First-principles data

Formula	Symmetry	Case	Theory	Remark	Result	expt.
ScAsSe$_{2}$Te	-	two-dimensional structure	HSE06+D3(BJ)	doubtful	IP 4.66 eV	-
SnGeSi6	P-42m	+1.5% uniaxial strain along [110]	rSCAN	-	calculated energy band gap 0.33 eV	-
SnSi$_{3}$Ge$_{4}$	Pm	-	PW91	doubtful: it includes the strain energy of another functional's geometry	relative energy vs. the Cm ordering with 42% heteroatomic pairs -5.608 meV/atom	-
Ru$_{2}$Pt$_{2}$GeSi$_{3}$	Pm	-	rSCAN	doubtful	density of electronic states g(E) within roughly 0.2 eV on either side of the Fermi level 0.076 states/eV per atom	-
SnMg$_{2}$SiO$_{6}$	R3	-1.5% [0001] uniaxial strain	HSE06@PBE	-	calculated direct band gap 5.372 eV	-
half-Heusler BiCoZr	-	-	GW (G0W0@PBE)	-	calculated energy band gap 1.19 eV	-
VNbAsP	Imm2	-	PET-OMat-S (machine-learned potential)	-	formation enthalpy -0.68 eV/atom	-
rutile VO$_{2}$	P4$_{2}$/mnm	↑↓↑↓ spin stacking of (101) planes	GGA-PBE	-	D$_{calc}$ 4.643 g/cm^3; average nearest-neighbor distance 1.914 angstrom	VO2 (tetragonal, P42/mnm): density = 4.65 g/cm³ (theoretical density)
wurtzite GaN	-	+1% [1-100] uniaxial strain	Stillinger-Weber (force field)	-	total energy per atom referenced to zero strain 1.005 meV/atom; uniaxial stress (+ tensile, − compressive) 2.825 GPa	-
Co$_{2}$Ge	Pnma	-	GGA-PBEsol	-	D$_{calc}$ 9.537 g/cm^3; average nearest-neighbor distance 2.340 angstrom; unit-cell parameter a 4.945 angstrom; cell length b 3.767 angstrom; lattice parameter c 7.122 angstrom; avg. NN distance at the Co site (13 neighbors) 2.551 angstrom	a = 5.02, b = 3.82, c = 7.26 Å (orthorhombic Co2Si-type, XRD, on the paper's own axes); Co2Ge (hexagonal, P63/mmc): density = 8.91 g/cm³
AlGe2TaO6	Fm-3m	at 7.5 GPa	HSE06@PBE	-	calculated direct band gap 3.160 eV	-
HfTiS4	P-3m1	+2% biaxial strain in the (0001) plane	optB88-vdW	-	volume 21.5 A^3/atom	-
L11 NiCu	R-3m	-	PET-MAD-S 1.6 (machine-learned potential)	-	volume 10.8 A^3/atom	-
HfZrTi2O8	Pm	-	HSE06	-	calculated direct band gap 4.497 eV	-
PdMoS4	Imma	-	GGA-PBEsol	-	unit-cell parameter a 6.444 angstrom; cell length b 7.213 angstrom; lattice parameter c 9.848 angstrom; D$_{calc}$ 4.797 g/cm^3; average nearest-neighbor distance 2.388 angstrom	-
Fe$_{4}$GdMg	F-43m	-	WC	not the ground state	density of electronic states g(E) within roughly 0.2 eV on either side of the Fermi level 1.165 states/eV per atom; spin polarization P close to the Fermi level -24.08 %; maximum spin magnetic moment on a single atom 6.831 μB	-
InSc$_{2}$YN$_{4}$	P2/m	under biaxial strain of +3.6% in the (001) plane, other dimensions fixed	HSE06	-	calculated energy band gap 1.83 eV	-
Zn$_{5}$CdS$_{4}$Se$_{2}$	P3m1	-	GGA-PBE	-	elastic Debye temperature θ$_{D}$ 290.7 K	-
Mo$_{3}$TaN$_{4}$	R-3m	pressurized to 12 GPa	WC	-	density of electronic states g(E) within roughly 0.2 eV on either side of the Fermi level 0.636 states/eV per atom	-
NbMg$_{7}$	Fm-3m	-	GGA-PBE	-	D$_{calc}$ 2.575 g/cm^3; average nearest-neighbor distance 3.107 angstrom; unit-cell parameter a 8.787 angstrom; avg. NN distance at the Nb site (12 neighbors) 3.107 angstrom	-
KBiSn2O6	Amm2	+2% uniaxial strain along [010]	GGA-PBE	-	hole effective mass m$_{h}$* harmonically averaged over directions 1.661 m_e; total energy per atom referenced to zero strain 2.867 meV/atom; uniaxial stress (+ tensile, − compressive) 3.410 GPa	-
ScLuAl2O6	P21/c	at 12 GPa	PET-MAD-S 1.6 (machine-learned potential)	-	volume 10.2 A^3/atom	-
AlN	-	two-dimensional structure, strained +0.8% along both in-plane axes	rev-vdW-DF2	-	IP 5.47 eV	-
In$_{3}$GaN$_{4}$	P-43m	-	PBE0	-	calculated direct band gap 1.687 eV	-